DFT results

With rVV10, we obtain for C15 Laves phase CeIr2 an energy of formation of -0.78 eV per atom.
With rVV10, we obtain for uranium diboride (P6/mmm) a net moment of 0.00 μB per atom.
With LAK, we obtain for brucite Mg(OH)2 (P-3m1) (remark: without LO-TO splitting) a top optical phonon of 3850 cm⁻¹. Measurements on it find a highest zone-centre phonon of 3698 cm⁻¹ (brucite, powder, FTIR).
With r²SCAN, we obtain for perovskite lanthanum rhodate an energy of formation of -2.39 eV per atom.
With PET-OMat (a learned potential that was trained on PBE), at its own relaxed structure and not DFT's, we obtain for CeB4 (P4/mbm) an energy of formation of -0.62 eV per atom.
Calculations on Zn2GeO4 (R-3) with revTPSS yield a lattice constant a of 14.387 Å and a lattice constant c of 9.596 Å. In the lab, it shows a = 14.19, c = 9.46 Å (R-3).
With HSE06, we obtain for Mg10Si3O14(OH)4 (Pnn2) a volume of 8.9 Å³ per atom. In experiments on Mg10Si3O14(OH)4 (Pnn2), the volume is 8.94 Å³/atom (diffraction).
With BEEF-vdW, we obtain for Ni3Sn4 (C2/m) an energy of formation of -0.19 eV per atom. Experimentally, Ni3Sn4 (C2/m) has a formation enthalpy of -177.3 kJ/mol, or -0.2625 eV/atom.
Calculations on chromite (FeCr2O4) with vdW-DF2 yield an energy of formation of -2.06 eV per atom. Experimentally, FeCr2O4 (Fd-3m) has a formation enthalpy of -1445.5 kJ/mol, or -2.1402 eV/atom (chromite, 298.15 K).
Calculations on Co2FeGa (Fm-3m) with HSE06+D3 yield a net moment of 1.40 μB per atom. In the lab, it shows a saturation moment per atom of 1.29 μB (at 4.2 or 5 K).
With r2SCANh, we obtain for MgAl2O4 spinel (Fd-3m) a volume of 9.4 Å³ per atom. In experiments on it, the volume is 9.42 Å³/atom (diffraction).
With BEEF-vdW, with its ensemble's spread, we obtain for B2 TiFe an energy of formation of -0.38 eV per atom. In experiments on TiFe (Pm-3m), the formation enthalpy is -45 kJ/mol (298 K, solution calorimetry in liquid Al).
Calculations on CdI2-type GeI2 (P-3m1) with PBEsol yield a lattice constant a of 4.195 Å and a lattice constant c of 6.910 Å. Experimentally, GeI2 (P-3m1) has a = 4.249 Å (CdI2 type).
Calculations on alpha-dibismuth trimolybdenum dodecaoxide with vdW-DF2 (remark: it relaxed far from the starting structure) yield a calculated band gap of 2.75 eV. When Bi2Mo3O12 (P21/c) is measured, the band gap is 2.88 eV.
Calculations on AlB2-type erbium disilicide with r2SCANh yield a lattice constant a of 4.034 Å and a lattice constant c of 3.917 Å. Measurements on it find a = 3.799, c = 4.09 Å (hexagonal, AlB2 type, Si-deficient, also given as ErSi1.7).
Calculations on lead(II) oxide (P4/nmm) with r2SCAN+D3 yield an electronic permittivity of 5.93.